* ordered Sn$_{0.1}$Si$_{0.9}$ (I$\bar{4}$m2, tetragonal): revTPSS (remark: doubtful: it includes the strain energy of another functional's geometry) formation energy 0.06 eV per atom
* WS$_2$, two-dimensional (2D) nanosheet, +1.5% biaxial strain in its plane: DFT-HSE06 ionization potential 6.09 eV
* orthorhombic SiSe$_2$, +0.75% biaxial strain in the (001) plane: PBEsol+D3 (remark: doubtful: it relaxed to a cell whose proportions differ from the given one's by over 8%) volume 25.9 Å³ per atom [experiment: unstrained SiSe2 (Ibam): volume 28.28 Å³/atom (diffraction)]
* AuAg2Cd (Fm-3m): RPBE density of states within about 0.2 eV of the Fermi level 0.301 states/eV per atom, mean Fermi velocity 13.04 10⁵ m/s
* ZrSe$_2$, two-dimensional (2D) nanosheet, +3% uniaxial strain in its plane, at right angles to a shortest lattice vector: DFT-PBEsol electron affinity 5.20 eV
* ordered Sc$_{0.5}$In$_{0.5}$N (P3m1, trigonal): DFT-PBEsol mean electron effective mass 0.54 electron masses
* ordered GaSb$_{0.25}$As$_{0.75}$ (P$\bar{4}$3m, cubic), on the lattice of In4SbAs3: PBEsol0 (remark: doubtful: the run may have ended in a false, metastable or unconverged electronic or spin state) calculated band gap 0.00 eV [experiment: GaSb0.25As0.75 (alloy, F-43m): band gap 1.08 eV (film, 300 K, photoemission)]
* InGaAlN$_3$ (P3m1, trigonal): DFT-PBEsol bulk modulus 169 GPa
* Rb2SnGeBr6 (P4/mmm): PET-OMAD-S+D3(BJ) (machine-learned potential) shear modulus (Hill average) 11.71 GPa, Young's modulus (Hill average) 30.35 GPa, elastic constant C11 61.30 GPa, elastic constant C12 5.93 GPa, elastic constant C13 6.62 GPa, elastic constant C33 61.51 GPa
* H$_2$TeO$_4$ (P2$_1$2$_1$2$_1$, orthorhombic): r2SCAN+D3(BJ) mean electron effective mass 0.57 electron masses
* MgCd3S4 (Amm2): PET-MAD-S 1.6 (machine-learned potential) formation energy -1.04 eV per atom
* Al3P2As (P3m1), -1.6% biaxial strain in the (0001) plane: DFT-PBEsol static dielectric constant 10.7
* ZnTe (P6$_3$/mmc, hexagonal): DFT-PBE density 6.608 g/cm³, mean distance to the nearest neighbour 2.894 Å, lattice constant a 4.088 Å, lattice constant c 6.703 Å, mean distance from the Zn site to its 8 nearest neighbours 3.009 Å [experiment: ZnTe (zincblende, F-43m): density 5.72 g/cm³ (300 K)]
* Ga3AlPAs3 (R3m), +2% biaxial strain in the (0001) plane: DFT-PBEsol lattice constant a 4.046 Å, lattice constant c 38.52 Å, density 4.487 g/cm³, mean distance to the nearest neighbour 2.431 Å, shortest distance from Ga to its first shell of neighbours 2.359 Å, longest distance from Ga to its first shell of neighbours 2.472 Å
* SiGe7 (Cm), -1% biaxial strain in the (010) plane: DFT-r2SCAN volume 22.1 Å³ per atom
* AuAlF$_4$ (Cmmm, orthorhombic): HSE06@PBE calculated smallest direct gap 2.392 eV